Task: estimate the AM05 result for cristobalite-type AsBO4.
Answer: calculated E_g 4.29 eV

Task: estimate the B3LYP result for Ge8Si7Sn (No. 115) (shear strain of +3% between the [001] and [100] directions).
Answer: calculated E_g 1.34 eV

Q: What does GGA-PBE give for NaCl-type IK?
A: The calculated E_g is 3.88 eV.
Experiment gives IK (Fm-3m) an optical gap of 5.8 eV (lowest absorption peak).

Task: estimate the WC result for FeNiPt2 (No. 10).
Answer: calculated E_g 0.00 eV

Task: estimate the HSE06@PBE result for Ag2BrCl (No. 166).
Answer: calculated E_g 2.05 eV

Task: estimate the GW (G₀W₀@LDA) result for AlN2Sc (No. 123) (+2.4% equibiaxial strain in (100), other strain components zero).
Answer: calculated E_g 1.74 eV

Task: estimate the GGA-PBE result for InCu3O2 (Pmma) (at 4 GPa) (remark: doubtful: it relaxed to a cell whose proportions differ from the given one's by over 8%).
Answer: calculated E_g 0.00 eV

Task: estimate the PBEsol+D3(BJ) result for AuInCl4 (C2/m).
Answer: calculated E_g 0.81 eV